{"formula": "C4Cl3CoO4Si", "sg": "R3, #146", "xc": "HSE06+D3", "volume [Å³ per atom]": 20.0}
{"formula": "In4AlAs4Sb", "sg": "Imm2", "xc": "r2SCAN meta-GGA", "remark": "without LO-TO splitting", "top optical phonon [cm⁻¹]": 336}
{"formula": "Hg4SSeTe2", "sg": "P1, #1", "xc": "WC", "remark": "doubtful: it includes the strain energy of another functional's geometry", "energy of formation [eV per atom]": -0.21}
{"formula": "HgZnTe2", "sg": "P3m1", "xc": "DFT (PBEsol)", "lattice constant a [Å]": 4.435, "lattice constant c [Å]": 7.325, "density [g/cm³]": 6.937, "mean distance to the nearest neighbour [Å]": 2.685}
{"formula": "lonsdaleite Ge", "case": "+4.5% biaxial strain in the (11-20) plane", "xc": "r2SCAN meta-GGA", "energy relative to the unstrained cell [meV/atom]": 44.39, "mean in-plane stress, positive in tension [GPa]": 6.589}
{"formula": "In2O6BrCl", "sg": "R3m", "xc": "HSE06 hybrid DFT", "elastic constant C33 [GPa]": 8.84, "elastic constant C44 [GPa]": 3.00, "Poisson's ratio (Hill average)": 0.308, "longitudinal speed of sound in a polycrystal [km/s]": 2.151, "transverse speed of sound in a polycrystal [km/s]": 1.133, "elastic Debye temperature [K]": 140.0}
{"formula": "CaZrSeO6", "sg": "P312, #149", "case": "+0.8% biaxial strain in the (11-20) plane", "xc": "HSE06 hybrid DFT", "theoretical band gap [eV]": 3.92}
{"formula": "Cd2Be2SeTe3", "sg": "P3m1, #156", "xc": "DFT (PBEsol)", "lowest optical phonon at the zone centre (negative if imaginary) [cm⁻¹]": 30.24}
{"formula": "Ag7Al", "sg": "Pmmm, #47", "xc": "HSE12s", "theoretical band gap [eV]": 0.00}
{"formula": "Ag2HgSnSe2Te2", "sg": "C2, #5", "xc": "r2SCANh", "volume [Å³ per atom]": 30.7}
{"formula": "KFeSe2", "sg": "C2/c, #15", "xc": "vdW-DF-C09", "net moment [μB per atom]": 0.00}
{"formula": "Nb4W2CoAg", "sg": "R-3m, #166", "xc": "DFT (PBEsol)", "net moment [μB per atom]": 0.13}
{"formula": "Au2CdTe2", "sg": "P21/m", "xc": "DFT-LDA", "remark": "doubtful: it includes the strain energy of another functional's geometry", "energy of formation [eV per atom]": 0.08}
{"formula": "BaCaMn4Bi4", "sg": "Pm, #6", "xc": "r2SCAN meta-GGA", "remark": "not the ground state", "volume [Å³ per atom]": 28.1}
{"formula": "Zr8Ir5RhCo2", "sg": "Cm", "xc": "vdW-DF2", "remark": "doubtful: it includes the strain energy of another functional's geometry", "energy of formation [eV per atom]": -0.73}
{"formula": "RbErS2", "sg": "R-3m", "case": "at 6 GPa", "xc": "SOGGA", "net moment [μB per atom]": 0.75}
{"formula": "1T-ZrTe2", "sg": "P-3m1, #164", "xc": "rSCAN", "density of states within about 0.2 eV of the Fermi level [states/eV per atom]": 0.237, "mean Fermi velocity [10⁵ m/s]": 3.985}
{"formula": "Pd3Ni5", "sg": "P4/mmm, #123", "xc": "PET-OMat-S (machine-learned potential)", "energy of formation [eV per atom]": 0.03}
{"formula": "MgBeZn2Te4", "sg": "P3m1, #156", "xc": "DFT (PBEsol)", "volume [Å³ per atom]": 27.7}
{"formula": "HgInPS", "sg": "R3m, #160", "case": "on the lattice of HgInPSe", "xc": "r2SCAN meta-GGA", "shear modulus (Hill average) [GPa]": 24.91, "Young's modulus (Hill average) [GPa]": 63.47, "elastic constant C11 [GPa]": 81.70, "elastic constant C12 [GPa]": 27.93, "elastic constant C13 [GPa]": 24.97}
{"formula": "NaCaLuF6", "sg": "P3, #143", "xc": "PET-MAD-S 1.6 (machine-learned potential)", "energy of formation [eV per atom]": -4.08}
{"formula": "Mg4AuCu2Al", "sg": "C2/m", "xc": "DFT (PBEsol)", "theoretical band gap [eV]": 0.00}
{"formula": "Sc4Te3Se", "sg": "Cmmm", "case": "Imma order with 42% unlike pairs", "xc": "DFT-LDA", "density of states within about 0.4 eV of the Fermi level [states/eV per atom]": 0.653}
{"formula": "Au3NbS2Se2", "sg": "Cmm2", "xc": "MN12-L", "mean electron mass [electron masses]": 0.20}
{"formula": "As3Se3O2", "sg": "I4/mmm", "xc": "r2SCAN+D3(BJ)", "density [g/cm³]": 5.781, "mean distance to the nearest neighbour [Å]": 2.284, "lattice constant a [Å]": 3.669, "lattice constant c [Å]": 42.13, "mean distance from the As site to its first shell of neighbours [Å]": 2.315}
{"formula": "Ti2CN", "sg": "C2/m", "case": "+3% uniaxial strain along [100]", "xc": "vdW-DF-cx", "theoretical band gap [eV]": 0.00}
{"formula": "Heusler MnRh2Si", "xc": "DFT (PBEsol)", "density of states within about 0.2 eV of the Fermi level [states/eV per atom]": 0.519, "mean Fermi velocity [10⁵ m/s]": 3.756, "spin polarisation near the Fermi level [%]": 1.91, "shear modulus (Hill average) [GPa]": 39.36, "Young's modulus (Hill average) [GPa]": 111.9, "elastic constant C11 [GPa]": 248.0}
{"formula": "BaSrY2O5", "sg": "P-1", "case": "+1.5% biaxial strain in the (001) plane, other dimensions held", "xc": "DFT (PBEsol)", "energy relative to the unstrained cell [meV/atom]": 5.143, "mean in-plane stress, positive in tension [GPa]": 3.409}
{"formula": "Ti3C2Si", "sg": "P63/mmc", "case": "+3% biaxial strain in the (10-10) plane", "xc": "r2SCAN meta-GGA", "volume [Å³ per atom]": 12.6, "experiment": "unstrained Ti3C2Si (P63/mmc): volume = 11.96 Å³/atom (diffraction)"}
{"formula": "MgCd2Sn2S5", "sg": "R-3m, #166", "xc": "DFT-LDA", "theoretical band gap [eV]": 0.24}
{"formula": "Nb3WC2N2", "sg": "P3m1, #156", "xc": "PET-OMat-S (machine-learned potential)", "lowest optical phonon at the zone centre (negative if imaginary) [cm⁻¹]": 100.6}
{"formula": "LiBa2AgAs2", "sg": "P-6m2, #187", "xc": "N12", "hole mass (harmonic mean over directions) [m_e]": 0.087, "shear modulus (Hill average) [GPa]": 29.23, "Young's modulus (Hill average) [GPa]": 71.18, "elastic constant C11 [GPa]": 93.20, "elastic constant C12 [GPa]": 23.93}